Calculated properties

According to PBEsol, In substituting for Pb in Ag5Pb2O6 in P-31m (25% In) has a density of states within about 0.4 eV of the Fermi level of 0.077 states/eV per atom. According to r2SCAN+rVV10, Y₂AlSi₂ in Immm has a density of states within about 0.4 eV of the Fermi level of 0.401 states/eV per atom. According to revPBE, hcp Co in P63/mmc (under -3% of biaxial strain in the (0001) plane) has a density of states within about 0.4 eV of the Fermi level of 1.006 states/eV per atom, a spin polarisation near the Fermi level of -53.10 % and a largest spin moment on one atom of 1.611 μB. As measured, unstrained Co (P63/mmc) has an ordered moment of 1.71 μB (powder, for Co). At the PBE level, a free-standing 2D crystal of ZrTi₂Se₆ (remark: doubtful) shows a density of states within about 0.4 eV of the Fermi level of 0.227 states/eV per atom. According to PBEsol, a neutral H interstitial defect in ZrTi₂N₃ in P3̄m1 (calculated in a cell of 24 atoms) has a density of states within about 0.4 eV of the Fermi level of 0.373 states/eV per atom. At the PBE level, a Zn dopant on a Cu site in AgCuAl₆ in P4/mmm (1 of 4 replaced) shows a density of states within about 0.4 eV of the Fermi level of 0.345 states/eV per atom. According to PBEsol, HfTi₂N₃ in P3̄m1 has a density of states within about 0.4 eV of the Fermi level of 0.376 states/eV per atom. According to PBEsol, Al substituting for Ni in Ni in Fm-3m (1 in 27) has a density of states within about 0.4 eV of the Fermi level of 1.444 states/eV per atom, a spin polarisation near the Fermi level of -60.26 % and a largest spin moment on one atom of 0.636 μB. At the r2SCAN level, a neutral Si vacancy (next to 4 Ni and 1 Pt) in Pt₂Ni₂GeSi₃ in Pm (calculated in a cell of 32 atoms) shows a density of states within about 0.4 eV of the Fermi level of 0.246 states/eV per atom. At the LAK level, a Si dopant on an As site (site 1 of 2) in TiAs in P6₃/mmc (1 of 16 replaced) (remark: doubtful: the cell isn't fully relaxed) shows a density of states within about 0.4 eV of the Fermi level of 0.517 states/eV per atom. According to r2SCAN, TaMoS4 in P-6m2 has a density of states within about 0.4 eV of the Fermi level of 0.316 states/eV per atom. At the PBE+D3 level, InSn in Pm-3m (remark: doubtful) shows a density of states within about 0.4 eV of the Fermi level of 0.558 states/eV per atom and an energy of mixing from In and Sn in the Im-3m structure of -5.402 meV/atom. At the PBEsol level, a neutral As vacancy (4-fold site) in CsCd₄As₃ in R3̄m (calculated in a cell of 32 atoms) shows a density of states within about 0.4 eV of the Fermi level of 0.130 states/eV per atom. According to PBEsol, CaRh₂ in Fd3̄m has a density of states within about 0.4 eV of the Fermi level of 1.038 states/eV per atom. At the r2SCAN level, Sn substituting for In in LuPdIn in P-62m (11.1% Sn) shows a density of states within about 0.4 eV of the Fermi level of 0.505 states/eV per atom. At the r2SCAN level, a neutral C vacancy in Hf₂Zr₂CN₃ in R3̄m (calculated in a cell of 32 atoms) shows a density of states within about 0.4 eV of the Fermi level of 0.281 states/eV per atom. According to PBEsol, a neutral N vacancy (next to 6 Mo) in ordered W₀.₄Mo₀.₆N in P6̄m2 (calculated in a cell of 40 atoms) has a density of states within about 0.4 eV of the Fermi level of 0.492 states/eV per atom. According to rSCAN, C40 NbSi2 in P6222 has a density of states within about 0.4 eV of the Fermi level of 0.306 states/eV per atom. At the PBEsol level, Sc substituting for Zr in Zr2Rh4AlPb in R-3m (1 in 8) shows a density of states within about 0.4 eV of the Fermi level of 0.605 states/eV per atom. At the revTPSS level, HfZrNbGeO₈ in P222 (remark: doubtful) shows a density of states within about 0.4 eV of the Fermi level of 0.221 states/eV per atom. At the PBE level, a free-standing 2D crystal of ordered W₀.₅Mo₀.₅Te₂ shows a density of states within about 0.4 eV of the Fermi level of 0.261 states/eV per atom. According to PBE+D3(BJ), WSnS₄ in Pmma has a density of states within about 0.4 eV of the Fermi level of 0.321 states/eV per atom. According to PBEsol, a Ru dopant on a Mo site (6-fold site) in HfMoCN in P3 (1 of 9 replaced) has a density of states within about 0.4 eV of the Fermi level of 0.293 states/eV per atom. At the vdW-DF-cx level, a Br dopant on a Te site in Hf₃SSe₄Te in P3m1 (1 of 4 replaced) (remark: doubtful) shows a density of states within about 0.4 eV of the Fermi level of 0.164 states/eV per atom.